{"formula": "B2 cadmium oxide", "xc": "HSE", "N(E) within ~0.2 eV of E_F [states/eV per atom]": 0.181, "avg. Fermi velocity v_F [10⁵ m/s]": 1.399}
{"formula": "rhombohedral Ta3W2C5", "sg": "#166", "case": "keeping the W2Zr3C5 lattice", "xc": "r²SCAN", "N(E) within ~0.2 eV of E_F [states/eV per atom]": 0.424}
{"formula": "rhombohedral Cd7Se3Te4", "sg": "#160", "case": "sheared by +3.6% between the [1-100] and [0001] axes", "xc": "r²SCAN", "total energy per atom referenced to zero strain [meV/atom]": 1.685, "τ_shear [GPa]": 0.463}
{"formula": "tetragonal Fe3YPb2O8", "sg": "#123", "xc": "r²SCAN", "density [g/cc]": 7.489, "mean nearest-neighbour distance [angstrom]": 2.072, "lattice parameter a [angstrom]": 3.861, "unit-cell edge length c [angstrom]": 11.88, "⟨d_NN⟩ (Pb site, 12-fold coordination) [angstrom]": 2.904}
{"formula": "BaMgAgGa", "sg": "R3m", "case": "+3.6% uniaxial strain along [0001]", "xc": "N12", "V/N [Å3/atom]": 28.3}
{"formula": "ScMnGe", "sg": "I4/mmm", "xc": "optPBE-vdW", "formation energy from the elements [eV/atom]": -0.53}
{"formula": "LiGaS2", "sg": "I-42d", "xc": "r²SCAN", "m_h* (harmonic average over directions) [m0]": 0.628, "median energy of optical excitations [eV]": 7.067}
{"formula": "tetragonal CdAgY2", "sg": "#123", "case": "+3.6% equibiaxial strain in (001)", "xc": "r²SCAN", "remark": "doubtful", "total energy per atom referenced to zero strain [meV/atom]": 20.10}
{"formula": "orthorhombic HgLi2GeS2Se2", "sg": "#42", "xc": "WC", "conduction-band effective mass [m0]": 0.17}
{"formula": "ZrRuCoGe", "sg": "F-43m", "xc": "PET-OMat-S (machine-learned potential)", "K_0 [GPa]": 178}
{"formula": "C17H15NO4", "sg": "P1", "case": "-1% biaxial strain in the (001) plane", "xc": "rVV10", "remark": "doubtful", "conduction-band effective mass [m0]": 5.05}
{"formula": "hexagonal PbBa2Br3I3", "sg": "#190", "xc": "GGA-PBEsol", "energy per atom referenced to the P-62m atomic arrangement [meV/atom]": -0.825}
{"formula": "YBiO2Se", "sg": "Cmcm", "case": "+2.4% biaxial strain in the (100) plane, other dimensions held", "xc": "mBJ", "calculated VBM–CBM gap [eV]": 2.08}
{"formula": "tetragonal Zn2Cd3S3Te2", "sg": "#119", "xc": "GGA-PBEsol", "calculated minimum direct energy gap [eV]": 0.548}
{"formula": "tetragonal Ga4Fe2Sc", "sg": "#139", "case": "at 6 gigapascals", "xc": "GGA-PBEsol", "N(E) within ~0.2 eV of E_F [states/eV per atom]": 0.598, "spin polarisation in the vicinity of the Fermi level [%]": -4.74, "maximum local spin moment [Bohr magnetons]": 1.644, "magnetocrystalline anisotropy per atom (positive favours an easy axis over an easy plane) [meV/atom]": -0.095, "magnetocrystalline anisotropy energy per unit volume (positive values favor an easy axis) [MJ/m³]": -1.125, "μ_orb of the most magnetic element [Bohr magnetons]": 0.038}
{"formula": "Ga4AlBP6", "sg": "P3m1", "xc": "MGGAC", "m_h* (harmonic average over directions) [m0]": 0.304}
{"formula": "orthorhombic Ta3O8", "sg": "#51", "case": "+0.75% strain applied along the [010] axis", "xc": "GGA-PBEsol", "V/N [Å3/atom]": 13.5, "observed": "unstrained Ta3O8 (Pmma): volume 13.02 Å³/atom (diffraction)"}
{"formula": "C18H12CuS12", "sg": "P-1", "case": "+0.75% biaxial strain in the (010) plane", "xc": "r²SCAN+D3(BJ)", "calculated VBM–CBM gap [eV]": 0.00}
{"formula": "tetragonal BiSnGa", "sg": "#107", "case": "-0.5% equibiaxial strain in (100)", "xc": "r²SCAN", "V/N [Å3/atom]": 25.7}
{"formula": "UPdAl", "sg": "P-62m", "xc": "BEEF-vdW", "net magnetization [μB/atom]": 0.82}
{"formula": "In2Al3P5", "sg": "R3m", "case": "-0.75% biaxial strain in the (10-10) plane", "xc": "SevenNet-l3i5+D3(BJ) (machine-learned potential)", "V/N [Å3/atom]": 21.9}
{"formula": "rhombohedral TlFeO3", "sg": "#148", "case": "sheared by +1.5% between the [1-100] and [11-20] axes", "xc": "PBEsol+DMFT", "calculated VBM–CBM gap [eV]": 0.00}
{"formula": "trigonal Zn4HgCdO6", "sg": "#156", "xc": "B1WC", "calculated VBM–CBM gap [eV]": 0.29}
{"formula": "trigonal Cd3MgSe2Te2", "sg": "#156", "xc": "PET-OMat-S (machine-learned potential)", "K_0 [GPa]": 39}